Simulation summary

the MgHg₂Te₃ (010) surface (Imm2) (13.8 Å film) was studied in LAK (remark: doubtful: it includes the strain energy of another functional's geometry), where its surface energy γ equals 0.15 J m⁻².
Ti₈V₄PdAu₃ (Cm) was studied in PET-OMAD-S (machine-learned potential), where its average volume per atom equals 15.1 Å^3/atom.
Within r²SCAN, a two-dimensional crystal of VPt₂S₄Te₂ (C2/m) (1 layer) (remark: doubtful) is found to have a magnetic moment per atom of 0.14 μ_B/atom.
Within LDA, a slab model of the (110) surface of BaPdTe (about 11 Å thick (on the ordered crystal's own axes), with Ca for the outermost Ba) is found to have an ionisation energy of 4.07 eV.
Experimentally, Cu2ZnSnSe4 (I-42m) has a volume of 22.93 Å³/atom (diffraction). Within PBEsol, Cu₂ZnSnSe₄ (Fmm2) is found to have an average volume per atom of 22.7 Å^3/atom.
the anti-ThCr2Si2-type Gd₂BiO₂ (100) surface (5.8 Å film) was studied in HSE06 (remark: doubtful: it includes the strain energy of another functional's geometry), where its surface energy γ equals 0.96 J m⁻².
Within PBEsol, a slab model of the (110) surface of Fe₃PtNi₂ (about 7 Å thick (on the ordered crystal's own axes)) is found to have a D(E) averaged from about 0.2 eV below to about 0.2 eV above E_F of 1.040 states/eV per atom, a near-E_F spin polarization of -63.83 % and a maximum spin magnetic moment on a single atom of 2.997 μ_B.
A (110) film of Al2Se3 (about 7 Å thick) was studied in HSEsol, where its electron affinity (EA) equals 3.75 eV.